{"compound": "PbTeO3", "space_group": "P21/m", "system": "+1% uniaxial strain along [010]", "method": "SevenNet-0 (machine-learned potential)", "ΔE vs. the undeformed cell [meV atom⁻¹]": 0.308, "longitudinal stress in uniaxial tension (+) or compression (−) [GPa]": 0.554}
{"compound": "MgZn4S5", "space_group": "I-4m2", "method": "DFT-PBE", "formation energy [eV per atom]": -0.9}
{"compound": "Mg2SnTiO6", "space_group": "P4/mmm", "method": "DFT-PBE", "electron effective mass m* [m₀]": 0.28}
{"compound": "Zn2GaAl3O8", "space_group": "Cm", "system": "biaxially strained by +0.8% in the (100) plane", "method": "DFT-PBEsol", "volume per atom [Å³/atom]": 10}
{"compound": "Nb", "space_group": "Im-3m", "observed": "bulk modulus 170.3 GPa (bcc, polycrystal, 298 K)", "method": "DFT-PBEsol", "bulk modulus B_0 [GPa]": 180}
{"compound": "HfTiO4 (hafnium titanate)", "space_group": "R-3m", "system": "at 20 GPa", "observed": "HfTiO4 (Pbcn) at ambient pressure: density 7.21 g/cm³", "method": "DFT-PBEsol", "lattice parameter a [Å]": 3.419, "cell length c [Å]": 16.41, "theoretical density [g cm⁻³]": 8.710, "avg. NN distance r_NN [Å]": 2.040, "minimum distance from Hf to its nearest neighbors [Å]": 2.105, "maximum distance from Hf to its first-shell neighbors [Å]": 2.126}
{"compound": "hcp copper", "system": "starting from hexagonal close packing", "method": "DFT (LDA)", "density of states N(E) averaged over approximately E_F ± 0.2 eV [states/eV per atom]": 0.332, "avg. Fermi velocity v_F [10⁵ m/s]": 9.646}
{"compound": "WMoSe4", "space_group": "P-6m2", "method": "optB88-vdW", "remark": "doubtful: it includes the strain energy of another functional's geometry", "formation energy [eV per atom]": -0.6}
{"compound": "Fe5Pt3Ni2", "space_group": "P4/mmm", "method": "revPBE", "magnetization M [μB/atom]": 1.6}
{"compound": "TiTa2NbO8", "space_group": "Cmmm", "method": "MACE-MPA-0 (machine-learned potential)", "bulk modulus B_0 [GPa]": 234}
{"compound": "Cs2PtC2", "space_group": "P-3m1", "system": "ε_[0001] = +4.5%, uniaxial", "method": "SCAN", "remark": "doubtful", "hole eff. mass (directional harmonic avg.) [m₀]": 0.509}
{"compound": "Eu2AlGe3", "space_group": "Pnma", "method": "PBE+U", "formation energy [eV per atom]": -0.5}
{"compound": "NiTe", "space_group": "P63/mmc", "system": "on the lattice of PdTe", "method": "DFT-PBE", "density of states N(E) averaged over approximately E_F ± 0.2 eV [states/eV per atom]": 0.742, "avg. Fermi velocity v_F [10⁵ m/s]": 4.322, "largest local spin magnetic moment μ_spin [Bohr magnetons]": 0.000}
{"compound": "Ga2PAs", "space_group": "P3m1", "observed": "GaP0.5As0.5 (alloy, F-43m): smallest direct gap 2.04 eV (polycrystal, 1e+17 carriers per cm³, 300 K, electroreflectance)", "method": "HSE06@PBE", "calculated smallest direct gap [eV]": 1.616}
{"compound": "GdYN2", "space_group": "P-6m2", "system": "at 15 GPa", "method": "PET-OMat-S (machine-learned potential)", "volume per atom [Å³/atom]": 16}
{"compound": "GaAlO3", "space_group": "R32", "observed": "GaAlO3 (alloy, R-3c): band gap 6.45 eV (film, XPS energy-loss onset)", "method": "DFT-PBEsol", "calculated band-gap energy [eV]": 4.0}